Simulation summary

crystal  space group  theory  result  measured
AgAuICl  Cm  DFT (LDA)  hole mass (harmonic mean over directions) 1.361 m_e  -
monoclinic YHSSe  P21/m  DFT (LDA)  volume 19.0 Å³ per atom  -
monoclinic HfLi2CaSrSe5  Cm  DFT-HSE06  volume 23.6 Å³ per atom  -
tetragonal GaY3  P4/mmm  MS2  density of states within about 0.2 eV of the Fermi level 1.081 states/eV per atom; mean Fermi velocity 2.464 10⁵ m/s  -
hexagonal MnPtGa  P63/mmc  optB88-vdW  net magnetic moment 1.18 μB per atom  saturation moment per atom 0.8767 μB (Ni2In type, powder, 4 K, VSM magnetometry)
monoclinic CuCdPbMgTe4  P2/m  DFT (LDA)  density of states within about 0.2 eV of the Fermi level 0.458 states/eV per atom  -
cubic RbCsS  F-43m  PET-MAD-S 1.6 (machine-learned potential)  bulk modulus 16 GPa  -
rhombohedral RbH  R3m  PET-OMat-S (machine-learned potential)  volume 27.5 Å³ per atom  RbH (Fm-3m): volume 27.35 Å³/atom (298 K, diffraction)